Calculations on ZnTi3B4 [#47] with r2SCAN yield an energy of formation of -0.89 eV/atom.

Calculations on Li2CN2 [#139] with r2SCAN yield a volume of 11.7 Å³/atom. Experiment gives Li2CN2 (I4/mmm) a volume of 11.78 Å³/atom (diffraction).

Calculations on SrCaCuP2O8 [#2] with r2SCAN+U yield a net moment of 0.00 μB/atom.

With optB86b-vdW, we obtain for rhombohedral Sb2Te3 a volume of 32.6 Å³/atom. When it is measured, the volume is 31.24 Å³/atom (diffraction).